Simulation summary

tetragonal FeLa₂BaO₅ (P4/mbm) by PBE+U -> maximum local spin moment 3.690 μB
monoclinic sodium iridate (C2/m), +2.4% uniaxial deformation along [010] by SevenNet-0 (machine-learned potential) -> mean atomic volume 11.9 Å^3/atom
trigonal VTaN₂ (P3m1) by PET-MAD-S 1.6 (machine-learned potential) -> stiffness matrix element C44 33.51 GPa, Poisson's ratio νH in the Hill approximation 0.408, longitudinal wave velocity of the polycrystalline aggregate 5.774 km s⁻¹, polycrystalline shear wave velocity 2.279 km s⁻¹, ΘD (elastic) 338.6 K
c-boron phosphide, biaxially strained by -4.5% in the (111) plane by GFN1-xTB (tight binding) -> mean atomic volume 11.1 Å^3/atom [experiment: unstrained BP (F-43m): volume 11.77 Å³/atom (diffraction)]
Ag5AuSn2 (Amm2) by revTPSS -> mean atomic volume 18.2 Å^3/atom
monoclinic SnGeSi₁₀ (Cm), biaxially strained by -3% in the (100) plane by PBE -> E_strain 25.02 meV/atom, average in-plane stress (tensile positive) -6.336 GPa
delta-hafnium mononitride by PBE -> DOS within ~0.2 eV of EF 0.312 states/eV per atom, average vF 10.66 10⁵ m/s
Pd4Ni2Ge3 (Amm2) by PBE -> DOS within ~0.2 eV of EF 0.340 states/eV per atom
Fe9Ga2Si (I4/mmm) by vdW-DF-cx (remark: doubtful: it includes the strain energy of another functional's geometry) -> formation energy from the elements -0.19 eV atom⁻¹
monoclinic AlGaO₃ (Cm), biaxially strained by -2% in the (100) plane by PBE -> mean atomic volume 10.1 Å^3/atom
tetragonal Al₂BiLaO₆ (I-42m), (001)-plane biaxial strain: +1.5%, cell clamped out of plane by PBE -> calculated Eg 2.48 eV
ZrSiGe2 (Amm2) by PET-OMat-S (machine-learned potential) -> mean atomic volume 21.0 Å^3/atom
K2Na3I5 (I4/mmm) by PBEsol (remark: without LO-TO splitting) -> ω_max(Γ) 163 cm^-1
tetragonal VCaSrO₄ (I4mm), -1.6% uniaxial deformation along [001] by PBEsol -> magnetic moment per atom 0.11 μB per atom
3C-silicon carbide by LDA (remark: doubtful: it includes the strain energy of another functional's geometry) -> energy per atom referenced to the R3m structure -0.21 meV/atom
trigonal ZnCdSSe (P3m1) by HSE06@PBE -> calculated Eg 2.01 eV [experiment: Cd0.5Zn0.5S0.5Se0.5 (wurtzite, P63mc): band gap 2.45 eV (film, 300 K, optical transmission)]